BaCr₂(P₂O₇)₂ (P1̄)
functional: r²SCAN+U
bulk modulus: 63 GPa

CrB-type tungsten monoboride
functional: r²SCAN
bulk modulus: 361 GPa
observed: WB (I41/amd): bulk modulus 381 GPa (powder, radial X-ray diffraction in a diamond anvil cell to 36 GPa)